Computed values

CdBeSSe [Cm]
functional: PBEsol
volume: 20.4 Å³/atom

CSi₃ [P6̄m2]
functional: PET-MAD-S 1.6 (machine-learned potential)
volume: 14.6 Å³/atom

AgAl [P2/m]
functional: HSE06
volume: 16.7 Å³/atom
observed: AgAl (R-3m): volume 17.18 Å³/atom (diffraction)

TiAs [P6̄m2]
functional: AM05
volume: 16.9 Å³/atom

SrMgIn₂Al [I4̄m2]
functional: r2SCAN+SOC
volume: 26.2 Å³/atom

Sn₂Si₃C₄Ge [R3m], at 3 GPa
functional: LDA
volume: 13.6 Å³/atom

SiC [P6̄m2]
functional: r2SCAN+rVV10
volume: 14.0 Å³/atom
observed: SiC (R3m): volume 10.35 Å³/atom (diffraction)

Pt₂AuZn₃ [P4/mmm], at 1.5 GPa
functional: MACE-MPA-0 (machine-learned potential)
volume: 14.9 Å³/atom